First-principles data

At the DFT-PBE level, a neutral S vacancy (site 4 of 6) in Cd2HgS3 (P3m1) (36-atom cell, from the pure elements) (remark: doubtful: it includes the strain energy of another functional's geometry) shows a defect formation energy of 2.24 eV.
According to DFT-PBEsol, a neutral yttrium monovacancy in Be₂YN₂Br (No. 187) (24-atom cell) (remark: doubtful) has a density of states within about 0.4 eV of the Fermi level of 0.359 states/eV per atom.
At the HSE06@PBE level, a (100) slab of yttrium tantalate (No. 119) (8.0 Å film) shows a calculated smallest direct gap of 5.825 eV. In experiments on bulk YTaO4 (C2/c), the band gap is 5.0 eV (transmittance).
According to PET-OMat-S+D3(BJ) (machine-learned potential), Mn substituting for Cu (site 1 of 2) in Cu2InGaS4 (I-4) (1 in 8) has a substitution energy of 0.05 eV.
According to PBE+D3(BJ), an ultrathin sheet of TiSnS₄ (No. 12) (1 layer) has a cleavage energy of 0.39 J/m².
At the MACE-MPA-0 (machine-learned potential) level, CoNi₂Si₆ (No. 71) shows a volume of 13.2 Å³ per atom.
At the DFT-r2SCAN level, Ru₂Rh (No. 12) shows a volume of 13.6 Å³ per atom.
At the DFT (LDA) level, manganese substituting for zinc in MgCd₂ZnS₄ (No. 156) (1 in 4) shows a net spin moment of the cell of 4.993 μB and a largest spin moment on one atom of 4.186 μB.
At the MACE-MPA-0+D3(BJ) (machine-learned potential) level, the (101) surface of Mg4SiGe (P4/mmm) (14.5 Å film) shows a surface energy of 0.92 J/m².
According to DFT (LDA), antimony substituting for tin (site 2 of 2) in Sn₃GeO₈ (No. 71) (1 in 6) (remark: doubtful: it includes the strain energy of another functional's geometry) has a substitution energy of 1.65 eV.
At the DFT-r2SCAN level, stishovite (SiO2) (P42/mnm) shows a volume of 7.8 Å³ per atom. When it is measured, the volume is 7.77 Å³/atom (diffraction).
According to LAK, a (010) slab of SnSi₂Ge₃ (No. 44) (18.2 Å film, hydrogen-capped) (remark: doubtful: it includes the strain energy of another functional's geometry) has a surface energy relative to the bulk and H2 molecules of 0.151 J/m².
According to DFT-PBE, Al substituting for Zn in rock-salt ZnO (Fm-3m) (1 in 16) (remark: doubtful) has a calculated widest gap near the Fermi level of 0.594 eV. In experiments on undoped ZnO (phase not stated), the band gap is 3.37 eV (direct, bulk, approximate).
According to PW91, iron substituting for cobalt in NbMoCo₄ (No. 216) (25% Fe) has a density of states within about 0.4 eV of the Fermi level of 1.412 states/eV per atom, a spin polarisation near the Fermi level of -0.78 %, a net spin moment of the cell of 3.408 μB and a largest spin moment on one atom of 1.783 μB.
At the DFT-PBEsol level, InAl₂As₂Sb (No. 44) shows a lowest optical phonon at the zone centre (negative if imaginary) of 48.14 cm⁻¹.
According to DFT-PBEsol, a (100) slab of ZrTaIr₂Si₂ (No. 31) (7.7 Å film) has a work function of 4.62 eV.
According to SevenNet-0 (machine-learned potential), lanthanum nickel borocarbide (No. 139) has an energy of formation of -0.48 eV per atom.
At the DFT-PBE level, ZrVS₈ (No. 89) shows a density of states within about 0.4 eV of the Fermi level of 0.312 states/eV per atom.
At the r²SCAN+rVV10 level, Cs₄Ag₃AuO₄ (No. 42) shows a calculated band gap of 1.72 eV.
At the DFT-PBEsol level, ZrTi2 (P6/mmm) shows a density of states within about 0.4 eV of the Fermi level of 1.138 states/eV per atom.
At the DFT-PBE level, aluminum substituting for silicon in TaGeSi (No. 153) (11.1% Al) shows a density of states within about 0.4 eV of the Fermi level of 0.304 states/eV per atom.
At the DFT-PBE level, Y₂TaNbO₈ (No. 3) shows a calculated band gap of 3.56 eV.
At the DFT-PBE level, copper substituting for zinc (site 1 of 5) in MgZn₅O₆ (No. 8) (1 in 15) shows a net spin moment of the cell of 1 μB and a largest spin moment on one atom of 0.564 μB.
According to DFT-PBEsol, a neutral sulfur monovacancy (next to 4 Cd) in Cd₃Hg₃S₂Se₄ (No. 156) (36-atom cell, from the pure elements) has a defect formation energy of 2.78 eV.
At the DFT-r2SCAN level, aluminum substituting for tin in α-stannous oxide (under -0.75% of biaxial strain in the (001) plane, 1 in 16) (remark: doubtful: it includes the strain energy of another functional's geometry) shows a substitution energy of -1.34 eV.
At the HSE03 level, neutral antisite selenium on the sulfur sublattice in Cd₂SSe (No. 31) (32-atom cell) shows a calculated widest gap near the Fermi level of 1.732 eV and a calculated gap between filled and empty levels of 1.732 eV.
At the DFT-PBEsol level, the (001) surface of TaAs2 (C2/m) (20.2 Å film) shows a work function of 5.01 eV.
According to PET-MAD-S 1.6+D3(BJ) (machine-learned potential), cobalt diphosphide (No. 14) has a volume of 12.8 Å³ per atom.
At the DFT-PBEsol level, RuPt (No. 123) (under -1.6% of biaxial strain in the (001) plane) shows a lattice constant a of 2.656 Å and a lattice constant c of 3.936 Å.
According to DFT-PBE, Zn substituting for Ge in TiVSiGe (Pm) (under -0.8% of biaxial strain in the (010) plane (on the ordered crystal's own axes), 1 in 6) has a density of states within about 0.4 eV of the Fermi level of 0.680 states/eV per atom.
According to PET-MAD-S 1.6 (machine-learned potential), In₃Ga₃SbAs₅ (No. 8) has a volume of 26.6 Å³ per atom.
According to DFT (LDA), a (010) slab of IrAl₃ (No. 12) (4.4 Å film) (remark: doubtful: it includes the strain energy of another functional's geometry) has a surface energy of 2.04 J/m².